Calculated properties

HSE06+D3(BJ) run on methyl cyanide (C2H3N) (P21/c, no. 14), under 3 GPa finished: V/N = 8.4 Å³/atom; vs expt.: C2H3N (P21/c) at ambient pressure: volume = 11.06 Å³/atom (201 K, diffraction)